{"formula": "MgZnSiO4", "sg": "Imma", "case": "+2.4% uniaxial deformation along [001]", "xc": "DFT (PBEsol)", "V/N [Å3/atom]": 9.7}
{"formula": "TiZrO4", "sg": "I4_1/a", "xc": "MACE-MPA-0 (machine-learned potential)", "V/N [Å3/atom]": 11.2}
{"formula": "Ti7NiSi8", "sg": "Cm", "case": "(100) biaxial strain, ε = +0.8%", "xc": "DFT (PBE)", "V/N [Å3/atom]": 14.9}
{"formula": "NaLaTi2O6", "sg": "P4/mmm", "xc": "DFT (r2SCAN)", "V/N [Å3/atom]": 11.7}
{"formula": "CeO2", "sg": "P4_2/mnm", "xc": "DFT (PBE)", "V/N [Å3/atom]": 16.1, "lab value": "CeO2 (Fm-3m): volume = 13.19 Å³/atom (295 K, diffraction)"}
{"formula": "CuPdNiGa", "sg": "F-43m", "xc": "PET-OMat-S (machine-learned potential)", "V/N [Å3/atom]": 13.0}
{"formula": "TiMo2ReS8", "sg": "P3m1", "xc": "PBE+D3(BJ)", "V/N [Å3/atom]": 17.4}
{"formula": "InGaAsSb", "sg": "P3m1", "xc": "PET-OMat-S (machine-learned potential)", "V/N [Å3/atom]": 29.9}